DFT results

With r2SCAN+rVV10, we obtain for r-BN (space group R3m, #160) (pressure: 3 GPa) a calculated band gap of 4.47 eV. In experiments on BN (3-layer polytype, R3m) at ambient pressure, the optical gap is 5.95 eV (8 K, micro-photoluminescence).
With r2SCAN, we obtain for ZnAlBiTe (space group R3m, #160) a calculated band gap of 0.69 eV.
With HSE06, we obtain for V2MoO8 (space group Cmm2, #35) (+2% [001] uniaxial strain, lateral dimensions fixed) (remark: doubtful: it relaxed to a cell whose proportions differ from the given one's by over 8%) a calculated band gap of 2.69 eV.
Calculations on InVO2 (space group R-3m, #166) ([0001], [1-100] shear strain component = +1.5%) with HSE03 yield a calculated band gap of 0.00 eV.
With HSEsol+SOC, we obtain for spinel Zn2SnO4 a calculated band gap of 2.37 eV.
With HSE12s, we obtain for Pt2Au (space group Immm) a calculated band gap of 0.00 eV.
With HSE06, we obtain for fergusonite LuNbO4 a calculated band gap of 5.23 eV.
Calculations on Pb4ZnS2Te3 (space group R3m, #160) with HSE06 yield a calculated band gap of 1.30 eV.
With rMGGAC, we obtain for AcAg2BS4 (space group I222, #23) (-3.6% [100] uniaxial strain, lateral dimensions fixed) a calculated band gap of 1.03 eV.
With optB86b-vdW, we obtain for Ga2AsSb (space group Pmm2, #25) a calculated band gap of 0.00 eV. In the lab, GaAs0.5Sb0.5 (alloy, F-43m) shows a band gap of 0.81 eV.
With PBEsol, we obtain for SnSe2 (space group I-42d, #122) (fixed GeSe2 cell) a calculated band gap of 0.78 eV. Experimentally, unstrained SnSe2 (1T layered hexagonal (trigonal), P-3m1) has a band gap of 1.0 eV (optical absorption).
With HSE06, we obtain for Li2ZnGeTe2Se2 (space group P1, #1) a calculated band gap of 2.21 eV.
Calculations on In2O3 (space group P-42_1c, #114) with r2SCAN yield a calculated band gap of 1.42 eV. In experiments on In2O3 (cubic, Ia-3), the band gap is 2.8 eV (direct).
Calculations on Al2Si2S3O3 (space group P1, #1) with HSE06 yield a calculated band gap of 3.53 eV.
Calculations on ZnGeO3 ilmenite with QSGW yield a calculated band gap of 6.07 eV.
With r2SCAN, we obtain for SnSi3 (space group Pmmn, #59) (biaxial ε_∥ = -2.25%, (010) plane) a calculated band gap of 0.21 eV.
With PBEsol, we obtain for PbGe2Si2 (space group R3m, #160) a calculated band gap of 0.00 eV.
Calculations on Fr2WOCl5 (space group I4mm, #107) (biaxial ε_∥ = +2%, (001) plane) with PBEsol yield a calculated band gap of 0.00 eV.
With vdW-DF2, we obtain for Na3Sr3AsSb2 (space group P-62m, #189) (pressure: 4.5 GPa) a calculated band gap of 1.25 eV.
With optB88-vdW, we obtain for LaCu2ZnHg (space group F222, #22) a calculated band gap of 0.00 eV.
Calculations on InGa2AlP4 (space group C2/m, #12) with HSE06 yield a calculated band gap of 0.00 eV.
Calculations on wurtzite MgTe (-1% strain applied along the [11-20] axis) with HLE16 yield a calculated band gap of 3.39 eV. Experimentally, unstrained MgTe (β, wurtzite, P63mc) has a band gap of 3.49 eV (direct).
Calculations on Nb6InSn (space group Pm-3, #200) (+1% strain applied along the [001] axis) with OFR2 yield a calculated band gap of 0.00 eV.
Calculations on CuAg3 (space group Pm-3m) with r2SCAN yield a calculated band gap of 0.00 eV.
With SCAN+rVV10, we obtain for ZrMn2O6 (space group P-31m) (at 10 GPa) (remark: not the ground state) a calculated band gap of 2.14 eV.
With DD-RSH-CAM, we obtain for RhAsSe (space group P2_13, #198) a calculated band gap of 1.44 eV.
With HSE06, we obtain for CoNiAl2 (space group Cm, #8) (fixed PtNiAl2 cell) a calculated band gap of 0.00 eV.
Calculations on Ga2B3As3Sb2 (space group Imm2, #44) (pressure: 16 GPa) with HSE12s yield a calculated band gap of 0.00 eV.
With DD-r2SCANH, we obtain for HfZrO4 (space group Pmn21) a calculated band gap of 5.17 eV.
Calculations on CsAuF6 (space group R-3m, #166) (biaxial ε_∥ = +0.5%, (0001) plane) with HSE06 yield a calculated band gap of 4.76 eV.
With PBEsol, we obtain for ScZrP2 (space group C2/m, #12) a calculated band gap of 0.00 eV.
Calculations on BaCuSiGe2 (space group I4mm) with r2SCAN yield a calculated band gap of 0.00 eV.